Simulation summary

* TaLaPb2O6 [R-3]: CAM-B3LYP (remark: without LO-TO splitting) maximum zone-center phonon frequency (no LO-TO splitting) 782 1/cm
* CaGeIn4O8 [R3m]: r2SCAN meta-GGA (remark: without LO-TO splitting) maximum zone-center phonon frequency (no LO-TO splitting) 663 1/cm
* InPt2Zn [Pmm2], using the MgPt2In cell parameters: DFT (PBEsol) (remark: without LO-TO splitting) maximum zone-center phonon frequency (no LO-TO splitting) 172 1/cm
* 2Ha-TaSe2: rev-vdW-DF2 (remark: without LO-TO splitting) maximum zone-center phonon frequency (no LO-TO splitting) 259 1/cm
* K2LiAlH6 [Fm-3m], +1.6% biaxial strain in the (001) plane: r2SCAN meta-GGA (remark: without LO-TO splitting) maximum zone-center phonon frequency (no LO-TO splitting) 1506 1/cm
* AlGa3As4 [Cm]: MACE-MPA-0 (machine-learned potential) (remark: without LO-TO splitting) maximum zone-center phonon frequency (no LO-TO splitting) 271 1/cm
* TlSe-type GaInTe2: DFT (PBEsol) (remark: without LO-TO splitting) maximum zone-center phonon frequency (no LO-TO splitting) 218 1/cm
* CaMg2Sb2 [P-3m1]: DFT (PBEsol) (remark: without LO-TO splitting) maximum zone-center phonon frequency (no LO-TO splitting) 244 1/cm
* Ca2SeH2 [I4/mmm]: PET-OMAD-S (machine-learned potential) (remark: without LO-TO splitting) maximum zone-center phonon frequency (no LO-TO splitting) 1009 1/cm
* CdAs2 [I4_122], uniaxial strain ε = +1.6% along [001]: r2SCAN meta-GGA (remark: without LO-TO splitting) maximum zone-center phonon frequency (no LO-TO splitting) 254 1/cm
* InAlSb2 [R3m], +0.8% uniaxial strain along [11-20]: PET-OMAD-S (machine-learned potential) (remark: without LO-TO splitting) maximum zone-center phonon frequency (no LO-TO splitting) 309 1/cm
* Pb4GeTe5 [Immm]: PET-OMat-S (machine-learned potential) (remark: without LO-TO splitting) maximum zone-center phonon frequency (no LO-TO splitting) 121 1/cm
* SnAlPt [F-43m]: PET-OMAD-S (machine-learned potential) (remark: without LO-TO splitting) maximum zone-center phonon frequency (no LO-TO splitting) 227 1/cm
* BaNiZn [P63/mmc]: DFT (PBEsol) (remark: without LO-TO splitting) maximum zone-center phonon frequency (no LO-TO splitting) 188 1/cm
* Fe2Sr3O5 [Immm]: r2SCAN meta-GGA (remark: without LO-TO splitting) maximum zone-center phonon frequency (no LO-TO splitting) 517 1/cm
* LuLaS2 [P4/mmm]: SOGGA11 (remark: without LO-TO splitting) maximum zone-center phonon frequency (no LO-TO splitting) 372 1/cm
* Ge2BiSbTe5 [Cm]: DFT (PBEsol) (remark: without LO-TO splitting) maximum zone-center phonon frequency (no LO-TO splitting) 162 1/cm
* ScRbO2 [P6_3/mmc], +2% uniaxial deformation along [1-100], cell otherwise fixed: CAM-B3LYP (remark: without LO-TO splitting) maximum zone-center phonon frequency (no LO-TO splitting) 612 1/cm
* SrAgPdGe2 [I-4m2]: PET-MAD-S 1.6 (machine-learned potential) (remark: without LO-TO splitting) maximum zone-center phonon frequency (no LO-TO splitting) 202 1/cm
* Mg2Hg2ZnS5 [R3m]: HSE06 hybrid DFT (remark: without LO-TO splitting) maximum zone-center phonon frequency (no LO-TO splitting) 395 1/cm
* GeRu2O6 [P-31m]: HSEsol (remark: doubtful; without LO-TO splitting) maximum zone-center phonon frequency (no LO-TO splitting) 706 1/cm
* Al3InAsSb3 [Cm], under 2 GPa: HSE06 hybrid DFT (remark: without LO-TO splitting) maximum zone-center phonon frequency (no LO-TO splitting) 365 1/cm
* zinc-blende BN: DFT (PBEsol) (remark: without LO-TO splitting) maximum zone-center phonon frequency (no LO-TO splitting) 1047 1/cm; vs experimental value: highest zone-centre phonon 1055 cm⁻¹ (zinc blende, UV Raman)
* rock-salt LaSe: DFT-LDA (remark: without LO-TO splitting) maximum zone-center phonon frequency (no LO-TO splitting) 193 1/cm
* H6O2ICl [R3m]: optB88-vdW (remark: doubtful: it relaxed to a cell whose proportions differ from the given one's by over 8%; without LO-TO splitting) maximum zone-center phonon frequency (no LO-TO splitting) 2810 1/cm
* GaAs [P42/mnm], +1.2% biaxial strain in the (001) plane: DFT (PBEsol) (remark: without LO-TO splitting) maximum zone-center phonon frequency (no LO-TO splitting) 278 1/cm; vs experimental value: unstrained GaAs (F-43m): highest zone-centre phonon 269 cm⁻¹ (far-infrared ellipsometry)
* Ni4PdCr [F-43m], using the WPdNi4 cell parameters: r2SCAN meta-GGA (remark: without LO-TO splitting) maximum zone-center phonon frequency (no LO-TO splitting) 400 1/cm
* Ga4SiGe3P4 [Cm]: DFT (PBEsol) (remark: without LO-TO splitting) maximum zone-center phonon frequency (no LO-TO splitting) 406 1/cm
* HfCu2Se3 [C2/m]: r2SCAN meta-GGA (remark: without LO-TO splitting) maximum zone-center phonon frequency (no LO-TO splitting) 245 1/cm
* Al3PdCo2 [P4/mmm]: AM05 (remark: without LO-TO splitting) maximum zone-center phonon frequency (no LO-TO splitting) 391 1/cm
* Heusler AlCu2Ti, biaxially strained by +0.8% in the (001) plane: PET-OMat-S (machine-learned potential) (remark: without LO-TO splitting) maximum zone-center phonon frequency (no LO-TO splitting) 287 1/cm
* B2 RuV [Pm-3m]: DFT (PBEsol) (remark: doubtful; without LO-TO splitting) maximum zone-center phonon frequency (no LO-TO splitting) 91 1/cm